DFT results

Experiment gives Ge2N2O (Cmc21) a = 9.312, b = 5.755, c = 5.105 Å (time-of-flight neutron diffraction, on the paper's own axes). When Ge2N2O in Cmc21 is calculated with r²SCAN, the theoretical density is 4.555 g/cm³, the ⟨dNN⟩ is 1.784 angstrom, the a is 9.329 angstrom, the cell length b is 5.774 angstrom, the unit-cell edge length c is 5.124 angstrom and the avg. NN distance at the Ge site (4 neighbors) is 1.811 angstrom.
When Sc3O in P63/mcm is calculated with PBEsol, the incompressibility is 86 GPa.